Calculated properties

| Crystal | Symmetry | System | experiment | Functional | Result |
|---|---|---|---|---|---|
| copper metagermanate | R3c | - | - | DFT (r2SCAN) | electronic density of states near the Fermi level (within about 0.2 eV) 0.419 states/eV per atom; degree of spin polarisation around EF -100 %; maximum spin magnetic moment on a single atom 0.645 μB |
| In3PAs2 | Cm | - | - | DFT (r2SCAN) | atomic volume 27.5 Å3/atom |
| beta-zirconium monosilicide | Cmcm | ε = -3% along [001], all other strain components zero | - | DFT-LDA | electronic density of states near the Fermi level (within about 0.2 eV) 0.266 states/eV per atom; average Fermi velocity 5.148 10⁵ m/s |
| β-mercury(II) sulfide | F-43m | - | volume = 25.05 Å³/atom (diffraction) | hybrid DFT (HSE06) | atomic volume 26.0 Å3/atom |